DFT results

HfPdCuIn [F-43m, no. 216]
functional: PET-OMat-S (machine-learned potential)
bulk modulus: 131 GPa

Sc4Co2NiZn [R-3m, no. 166]
functional: r2SCAN
bulk modulus: 112 GPa

MgTaAg6 [P4/mmm], on the lattice of MgTaPd6
functional: PBEsol
bulk modulus: 226 GPa

NiSi [P4/mmm, no. 123]
functional: PBEsol
bulk modulus: 196 GPa
lab value: NiSi (Pnma): bulk modulus 165 GPa (powder, 300 K, synchrotron X-ray diffraction in a diamond anvil cell)

Cd2GeTe4 [I-42m, no. 121]
functional: PBEsol
bulk modulus: 25 GPa

CuAg4Zn4 [I4/mmm, no. 139]
functional: r2SCAN
bulk modulus: 109 GPa

ordered In0.8Ga0.2Sb [I-4, no. 82]
functional: PET-OMat-S (machine-learned potential)
bulk modulus: 38 GPa

Zr2NiPd [Pmc21, no. 26]
functional: MACE-MPA-0 (machine-learned potential)
bulk modulus: 121 GPa